First-principles data

Q: What does HSE06 hybrid DFT give for monoclinic RbLiCuAs in P21/m ((001) biaxial strain, ε = +2%)?
A: The cell parameter a is 6.458 Å, the cell length b is 5.077 Å, the length of lattice vector c is 6.503 Å, the D_calc is 3.608 g/cc, the average nearest-neighbour interatomic distance is 2.673 Å and the shortest Rb–X distance (X in the first shell) is 3.367 Å.

Task: estimate the HSE06+D3 result for triclinic C18H10Cl2O2S2 in P-1 (ε_[100] = -0.75%, uniaxial).
Answer: cell parameter a 3.912 Å, cell length b 8.857 Å, length of lattice vector c 11.27 Å, D_calc 1.684 g/cc, average nearest-neighbour interatomic distance 1.264 Å and shortest O–X distance (X in the first shell) 1.224 Å
Measurements on C18H10Cl2O2S2 (P-1) find a = 3.861, b = 8.825, c = 11.232 Å (single crystal, 130 K, single-crystal X-ray diffraction, on the paper's own axes).

Q: What does r2SCAN meta-GGA give for Ti4Mo3 in Cm (+1% biaxial strain in the (010) plane)?
A: The cell parameter a is 10.14 Å, the cell length b is 3.149 Å, the length of lattice vector c is 7.261 Å, the D_calc is 6.953 g/cc, the average nearest-neighbour interatomic distance is 2.658 Å and the shortest Mo–X distance (X in the first shell) is 2.586 Å.

Task: estimate the r2SCAN meta-GGA result for orthorhombic CoPtNiSi3 in Pmm2 (ε_[100] = -3.6%, uniaxial).
Answer: cell parameter a 3.594 Å, cell length b 3.822 Å, length of lattice vector c 5.894 Å, D_calc 8.141 g/cc, average nearest-neighbour interatomic distance 2.317 Å and shortest Si–X distance (X in the first shell) 2.233 Å

Task: estimate the r2SCAN meta-GGA result for hexagonal Zr4RuAlC2 in P-6m2 (under 12 GPa).
Answer: cell parameter a 3.203 Å, length of lattice vector c 13.84 Å, D_calc 6.980 g/cc, average nearest-neighbour interatomic distance 2.404 Å, shortest Ru–X distance (X in the first shell) 2.740 Å and maximum distance from Ru to its first-shell neighbors 2.740 Å

Task: estimate the r2SCAN meta-GGA result for orthorhombic Sn2Si2CGe3 in Cmm2.
Answer: cell parameter a 7.699 Å, cell length b 7.891 Å, length of lattice vector c 5.603 Å, D_calc 5.108 g/cc and average nearest-neighbour interatomic distance 2.234 Å

Task: estimate the HSE06 hybrid DFT result for SnS in P21/m.
Answer: cell parameter a 4.326 Å, cell length b 4.015 Å, length of lattice vector c 6.007 Å, D_calc 5.041 g/cc, average nearest-neighbour interatomic distance 2.623 Å and interaxial angle β in the conventional cell 107.8 deg
Measurements on SnS (herzenbergite, Pnma) find a density of 5.197 g/cm³ (calculated from X-ray cell).

Q: What does DFT (PBEsol) give for tetragonal Mn3N2 (manganese(II) nitride) in I4/mmm ((001) biaxial strain, ε = +2%) (remark: not the ground state)?
A: The cell parameter a is 2.852 Å, the length of lattice vector c is 11.71 Å, the D_calc is 6.722 g/cc, the average nearest-neighbour interatomic distance is 1.877 Å, the shortest Mn–X distance (X in the first shell) is 1.848 Å and the maximum distance from Mn to its first-shell neighbors is 2.031 Å.
In experiments on unstrained Mn3N2 (tetragonal, I4/mmm), a = 2.974, c = 12.126 Å.